DFT results

Crystal  Space group  Case  Theory  Volume per atom [Å3/atom]  observed
VGaF3  No. 221  -  SevenNet-0 (machine-learned potential)  14.9  -
cubic aluminium nitride  No. 216  -3% uniaxial strain along [110]  GGA-PBEsol  10.3  unstrained AlN (P63mc): volume 10.43 Å³/atom (diffraction)
MgGa2Te4  P-42m  -  r²SCAN  32.5  -
oxygen (O)  No. 63  -  HSE06+D3  12.4  -
ordered In0.5Ga0.5P0.5Sb0.5  No. 25  +1% biaxial strain in the (100) plane  GGA-PBEsol  27.2  -
cubic perovskite BaMoO3  -  -  HSE  12.9  -
Cs2Rb2TeHI  No. 44  -  HSE  45.3  -
CdAgBi  P63mc  -  HISS  25.5  -
HfSeH2  No. 160  -0.75% biaxial strain in the (0001) plane  rev-vdW-DF2  11.6  -
AuGaSe2  No. 84  +2% biaxial strain in the (110) plane  HSE  34.7  -
TaPtAl  No. 216  -1.2% uniaxial strain along [110]  EAM (force field)  19.0  -
LaAuSO2  P21  -3.6% biaxial strain in the (001) plane  GGA-PBEsol  18.9  -
KAuICl  No. 160  -  r²SCAN  44.8  -
ordered Ga0.25Al0.75N  No. 215  -  PET-MAD-S 1.6 (machine-learned potential)  10.7  -
ScHf2NbO8  No. 82  -  HSE  10.9  -
ordered PbSe0.5Te0.5  No. 25  -  optB86b-vdW  32.1  -
Ti2VCu  No. 131  -  r2SCAN+D3(BJ)  14.0  -
CaAg2In  I4/mmm  -  HSE  22.0  -
ordered Cd0.2Hg0.8Te  No. 44  -  Stillinger-Weber (force field)  33.8  -
GaClBr2  P1  -  r2SCAN+D3(BJ)  26.4  -
Zr3NiN  No. 63  -  AM05  15.7  -
W4PdSi5  P4/mmm  -  GGA-PBEsol  13.9  -
AsSBr  No. 186  -  rev-vdW-DF2  24.4  -
Ta3NbRh4In2  Amm2  +1.6% biaxial strain in the (010) plane  HSE  17.1  -
ordered SnW0.5Mo0.5S4  No. 156  -  optB88-vdW  20.6  -
fluorite-type PtGa2  Fm-3m  +2% uniaxial strain along [001]  r²SCAN  17.4  unstrained PtGa2 (Fm-3m): volume 17.21 Å³/atom (diffraction)
ordered Mg0.2Zn0.8Se0.4Te0.6  No. 119  +2.4% uniaxial strain along [001]  SevenNet-l3i5 (machine-learned potential)  28.1  -
BaGa2Te4  No. 66  -  HISS  35.6  -
Hf2AlSi2  No. 71  +0.8% biaxial strain in the (010) plane  HSE  16.8  -
BaMgTe2  No. 63  -  GGA-PBEsol  35.5  -
Ca3NBi  No. 194  -  GGA-PBEsol  24.2  Ca3NBi (Pm-3m): volume 23.36 Å³/atom (diffraction)
ZnNiGaAl  P4mm  -  MS0  13.4  -